First-principles data

PbCaO2 [Pmma] by DFT-PBE → volume 16.8 Å³/atom
B3 zinc oxide by DFT-PBE → volume 12.4 Å³/atom; vs observed: ZnO (P63mc): volume = 11.90 Å³/atom (293 K, diffraction)
As2CuSn [I-42d, No. 122] by DFT-PBE → volume 24.7 Å³/atom
Mg2GeO4 (magnesium orthogermanate) [I-42d, No. 122] by DFT-r2SCAN → volume 12.1 Å³/atom; vs observed: Mg2GeO4 (Fd-3m): volume = 10.01 Å³/atom (diffraction)